rhombohedral graphite (carbon) (uniaxial [11-20] strain of -0.5%) was studied in rev-vdW-DF2, where its V/N equals 8.7 Å^3/atom. In the lab, unstrained C (R-3m) shows a volume of 8.74 Å³/atom (diffraction).
MgScPdNi (No. 216) was studied in HSE06 hybrid DFT, where its V/N equals 16.0 Å^3/atom.
barium metaniobate (BaNb2O6) (No. 51) (-1.6% (010) biaxial strain) was studied in DFT (PBEsol), where its V/N equals 13.5 Å^3/atom. As measured, unstrained BaNb2O6 (P21/c) has a volume of 13.86 Å³/atom (diffraction).
C6H13ClN2 (No. 36) (external pressure of 2 GPa) was studied in r²SCAN+D4, where its V/N equals 7.2 Å^3/atom. In the lab, C6H13ClN2 (Cmc21) at ambient pressure shows a volume of 8.63 Å³/atom (295 K, diffraction).
Fe2CoNiGe8 (No. 71) was studied in SevenNet-l3i5 (machine-learned potential), where its V/N equals 17.0 Å^3/atom.
Within DFT-LDA, W3Ir (No. 223) is found to have a V/N of 15.0 Å^3/atom.
CsNbS2 (No. 187) was studied in r2SCAN meta-GGA, where its V/N equals 22.6 Å^3/atom.
Zn3In2Se6 (No. 146) (uniaxial [11-20] strain of +2.25%) was studied in r2SCAN meta-GGA, where its V/N equals 26.0 Å^3/atom.
Within DFT-LDA, Ag2HgBr2I2 (No. 1) is found to have a V/N of 31.2 Å^3/atom.
Within HSE06 hybrid DFT, In2GaBP4 (No. 38) is found to have a V/N of 20.2 Å^3/atom.
Within PET-OMAD-S+D3(BJ) (machine-learned potential), Cs2HI (P4/mbm) (+0.5% biaxial strain in the (001) plane) is found to have a V/N of 37.6 Å^3/atom.
Within PET-OMAD-S (machine-learned potential), La2YScGa4 (No. 123) is found to have a V/N of 22.6 Å^3/atom.
Pb2Hg4SSe5 (No. 156) was studied in DFT (PBEsol), where its V/N equals 31.0 Å^3/atom.
W5Mo (C2/m) was studied in PET-OMat-S (machine-learned potential), where its V/N equals 16.1 Å^3/atom.
InYAl2N4 (No. 156) (-3% (0001) biaxial strain) was studied in DFT (PBEsol), where its V/N equals 12.9 Å^3/atom.
Within DFT (PBEsol), Mn2RuGa (No. 123) (external pressure of 2 GPa) is found to have a V/N of 12.7 Å^3/atom.
Within r2SCAN meta-GGA, Hg7Cu (No. 69) is found to have a V/N of 23.0 Å^3/atom.
Pd5AuBi4 (No. 71) (external pressure of 8 GPa) was studied in BEEF-vdW, where its V/N equals 20.8 Å^3/atom.
ScPb2TaO6 (No. 123) was studied in PET-OMat-S (machine-learned potential), where its V/N equals 13.8 Å^3/atom.
Within MACE-MPA-0 (machine-learned potential), MoIr3Ni2 (No. 12) is found to have a V/N of 13.6 Å^3/atom.
La2AsPO8 (I-4) (+1% uniaxial strain along [100]) was studied in HSE06 hybrid DFT, where its V/N equals 12.9 Å^3/atom.
Bi2Si3O9 (No. 176) was studied in DFT (PBEsol), where its V/N equals 13.7 Å^3/atom.
AlB2-type zirconium boride (No. 191) was studied in HSE06 hybrid DFT, where its V/N equals 10.2 Å^3/atom. As measured, it has a volume of 10.18 Å³/atom (diffraction).
Co2Zn2AlSn (Amm2) was studied in MACE-MPA-0 (machine-learned potential), where its V/N equals 16.1 Å^3/atom.
Within r²SCAN+rVV10, Xe (P63/mmc) (at 4 GPa) is found to have a V/N of 41.5 Å^3/atom.
NaRhSe2 (No. 166) was studied in r2SCAN meta-GGA, where its V/N equals 20.3 Å^3/atom.
Within r2SCAN meta-GGA, rhombohedral perovskite lanthanum aluminum oxide is found to have a V/N of 10.9 Å^3/atom. Experimentally, it has a volume of 11.05 Å³/atom (diffraction).
LaYIr2Zn (No. 59) (external pressure of 1.5 GPa) was studied in PET-OMat-S (machine-learned potential), where its V/N equals 21.0 Å^3/atom.
Ti3V3Ir2 (No. 155) was studied in r2SCAN meta-GGA, where its V/N equals 14.4 Å^3/atom.
Ba3Si2Ge2 (No. 71) was studied in HSE06 hybrid DFT, where its V/N equals 29.3 Å^3/atom.
Within HSE06 hybrid DFT, FeCuSn (No. 63) is found to have a V/N of 16.0 Å^3/atom.
Within DFT (PBEsol), La4NiPt3Sn2 (No. 8) (-1% (010) biaxial strain) is found to have a V/N of 23.6 Å^3/atom.